* VCu2Ge (I4/mmm), -1% [110] uniaxial strain: SevenNet-0 (machine-learned potential) average volume per atom 13.1 Å³ per atom
* VHfCN (R3m): PET-OMAD-S (machine-learned potential) average volume per atom 10.2 Å³ per atom
* Ge2N2O (Cmc21), +1% [010] uniaxial strain: DFT (PBEsol) a 9.322 Å, cell length b 5.841 Å, unit-cell edge length c 5.123 Å, ρ 4.507 g/cc, nearest-neighbor distance averaged over all atoms 1.790 Å, shortest center-to-vertex distance in the Ge coordination polyhedron 1.766 Å; vs experiment: Ge2N2O (Cmc21): a = 9.312, b = 5.755, c = 5.105 Å (diffraction, on the paper's own axes)
* ordered Cs0.25K0.25Na0.5ZnP (I4mm): DFT (PBEsol) (remark: doubtful) directional harmonic mean hole mass ⟨1/mh*⟩⁻¹ 0.463 m₀